compound & symmetry & system & functional & remark & result & experiment \\
\hline
Cs$_{2}$K$_{2}$Mg$_{4}$SbAs$_{3}$ & I4mm, tetragonal & ε$_{biax}$ = -0.75% in the (001) plane & r2SCAN & - & E(ε) − E(0) 0.591 meV/atom; mean in-plane stress σ$_{∥}$ (positive = tensile) -0.411 GPa & - \\
NbOI3 & C2/m & - & rVV10 & - & theoretical bandgap 0.58 eV & - \\
LaOsSi$_{3}$ & I4mm, tetragonal & - & MACE-MPA-0 (machine-learned potential) & - & lowest optical phonon frequency at Γ (imaginary shown as negative) 100.8 cm^-1 & - \\
Cs$_{2}$SrZn$_{2}$Se$_{3}$S & Cm, monoclinic & - & HSE06 & - & theoretical minimum direct band gap 2.773 eV & - \\
V$_{6}$IrAu & Pm-3, cubic & - & PBEsol & - & ν$_{VRH}$ 0.301; polycrystalline longitudinal sound velocity 5.952 km/s; polycrystalline transverse sound velocity 3.176 km/s; θ$_{D}$ from the mean sound velocity 443.2 K & - \\
SrNiSi & P4/nmm & +0.5% biaxial strain in the (001) plane & PBEsol & - & mean density of states in a window of roughly ±0.2 eV centred on E$_{F}$ 0.615 states/eV per atom; E(ε) − E(0) 0.409 meV/atom; mean in-plane stress σ$_{∥}$ (positive = tensile) 0.395 GPa & - \\
TiNbP$_{2}$ & P-3m1, trigonal & - & MACE-MPA-0 (machine-learned potential) & - & elastic modulus C$_{44}$ 167.8 GPa; ν$_{VRH}$ 0.250; polycrystalline longitudinal sound velocity 7.691 km/s; polycrystalline transverse sound velocity 4.443 km/s; θ$_{D}$ from the mean sound velocity 589.4 K & - \\
CaZrBi$_{2}$ & R-3m, rhombohedral & uniaxial [1-100] strain of +2.4% & r2SCAN+SOC & - & mean density of states in a window of roughly ±0.2 eV centred on E$_{F}$ 0.265 states/eV per atom; avg. Fermi velocity v$_{F}$ 5.090 10⁵ m/s & - \\
tin diiodide & C2/m, monoclinic & - & r2SCAN+rVV10 & without LO-TO splitting & ω$_{max}$(Γ) 135 cm^-1 & - \\
Ag2SbAlSe4 & I-4 & - & BEEF-vdW & - & theoretical bandgap 1.19 eV & - \\
selenium oxydifluoride & P1, triclinic & P = 2 GPa & B3LYP & - & theoretical minimum direct band gap 5.652 eV & - \\
LaCu$_{2}$AsP & I4mm, tetragonal & - & PBEsol & without LO-TO splitting & ω$_{max}$(Γ) 284 cm^-1 & - \\
Hg$_{6}$SeTe$_{5}$ & Pmm2, orthorhombic & - & PBEsol & - & theoretical bandgap 0.00 eV & - \\
Ba2Mg3Ag & R-3m & - & r2SCAN & - & bulk resistivity × MFP, c direction 17.39 10⁻¹⁶ Ω m² & - \\
LaPt$_{2}$Cd$_{2}$ & I4/mmm, tetragonal & - & MACE-MPA-0 (machine-learned potential) & without LO-TO splitting & ω$_{max}$(Γ) 144 cm^-1 & - \\
2H-aluminum nitride & - & - & PBEsol & - & elastic modulus C$_{44}$ 111.7 GPa; ν$_{VRH}$ 0.253; polycrystalline longitudinal sound velocity 10.54 km/s; polycrystalline transverse sound velocity 6.066 km/s; θ$_{D}$ from the mean sound velocity 917.1 K & C44 125 GPa (wurtzite, 298 K), Poisson's ratio 0.245 (ceramic, hot pressed, nearly 100% dense), longitudinal speed of sound 10.45 km/s (ceramic, sintered, 4-6 um grains, 1-2% voids), transverse speed of sound 6.27 km/s (ceramic, density 3.23 g/cm3), Debye temperature 950 K \\
CoAl$_{2}$ & Cmcm, orthorhombic & - & HSE12s & - & theoretical bandgap 0.00 eV & - \\
ordered Ba$_{0.5}$Sr$_{0.5}$F & R-3m, rhombohedral & - & r2SCAN & without LO-TO splitting & ω$_{max}$(Γ) 285 cm^-1 & - \\
ordered Si$_{0.125}$Ge$_{0.875}$ & R3, rhombohedral & - & PET-OMat-S (machine-learned potential) & metallic, and in good metals electrons carry most of the heat; the lattice part leaves out scattering by electrons, so may be too high & κ$_{l}$,avg (300 K) 7.659 W/m-K; in-plane (⊥ c) lattice thermal conductivity at room temperature 7.586 W/m-K; c-axis component of the lattice thermal conductivity tensor at room temperature 7.805 W/m-K; Tr(κ$_{L}$)/3 at room temperature with zero isotopic mass variance 7.987 W/m-K & - \\
Ga2TaAsO8 & Cmmm & - & RPA@r2SCAN & - & E$_{f}$ -2.14 eV per atom & - \\
Zn$_{3}$S$_{2}$Te & P3m1, trigonal & ε$_{biax}$ = -0.5% in the (0001) plane & WC & - & theoretical minimum direct band gap 0.165 eV & - \\
CaTlSeI & R3m, rhombohedral & - & r2SCAN+rVV10 & without LO-TO splitting & ω$_{max}$(Γ) 212 cm^-1 & - \\
CsScS$_{2}$O$_{8}$ & P-3m1, trigonal & keeping the RbScS$_{2}$O$_{8}$ lattice & r2SCAN & - & static dielectric constant κ 6.4 & - \\
Ca$_{3}$Ga$_{2}$As$_{4}$ & C2/c, monoclinic & - & r2SCAN+SOC & - & harmonic mean of the directional hole effective masses 0.234 m₀ & - \\
Cs$_{3}$AuI$_{2}$ & I4/mmm, tetragonal & - & r2SCAN & - & theoretical bandgap 3.21 eV & - \\
Ba2SrV2O8 & R-3m & - & PET-OMat-S+D3(BJ) (machine-learned potential) & - & elastic modulus C$_{44}$ 30.20 GPa; ν$_{VRH}$ 0.316; polycrystalline longitudinal sound velocity 4.989 km/s; polycrystalline transverse sound velocity 2.590 km/s; θ$_{D}$ from the mean sound velocity 344.3 K & - \\
YAuTe$_{2}$ & R-3m, rhombohedral & - & PBEsol & doubtful & static dielectric constant κ 12.6 & - \\
MgCdSn2Sb4 & I-4 & - & SCAN+rVV10 & - & E$_{f}$ -0.06 eV per atom & - \\
ordered Ta$_{1.5}$Nb$_{0.5}$Au$_{3}$ & Amm2, orthorhombic & - & PET-OMAD-S (machine-learned potential) & - & volume per atom 17.0 Å³ per atom & - \\
4Hb-TaS2 & P63/mmc & - & HSE06+D3(BJ) & - & lowest optical phonon frequency at Γ (imaginary shown as negative) 26.13 cm^-1 & - \\
PtNi & R-3m & - & HSE06 & - & net magnetization 0.59 μB per atom & Ni0.5Pt0.5 (alloy, Fm-3m): saturation moment per atom 0.22 μB (average moment per atom) \\
LaZr$_{3}$N$_{4}$ & Pm-3m, cubic & - & PBEsol & - & ν$_{VRH}$ 0.250; polycrystalline longitudinal sound velocity 7.376 km/s; polycrystalline transverse sound velocity 4.259 km/s; θ$_{D}$ from the mean sound velocity 594.1 K & - \\